Computed values

| crystal | space group | case | method | volume per atom [A^3/atom] | experiment |
|---|---|---|---|---|---|
| Pb4SnSe5 | I4/mmm | +1.6% uniaxial strain along [001] | PBE | 30 | - |
| B1 C5 Hf3 Ta3 | Cm | -0.8% biaxial strain in the (001) plane | PBEsol | 12 | - |
| hexagonal tungsten monocarbide | P-6m2 | +3% biaxial strain in the (0001) plane | PBE | 11 | unstrained WC (P-6m2): volume 10.38 Å³/atom (diffraction) |
| Cd2 Co1 Ga3 Ho1 | P-4m2 | +1.5% biaxial strain in the (001) plane | PBE | 20 | - |
| ordered Ba0.5Sr0.5ZrO3 | P4/mmm | - | PBEsol | 14 | - |
| ScZr3Si4 | Imm2 | +2% biaxial strain in the (001) plane | MACE-MPA-0 (machine-learned potential) | 18 | - |
| Cl4 Cs1 In1 | R-3m | - | SevenNet-l3i5 (machine-learned potential) | 32 | - |
| ordered Sn0.5Si0.5O2 | C2 | +1.5% uniaxial strain along [010] | PBEsol | 18 | - |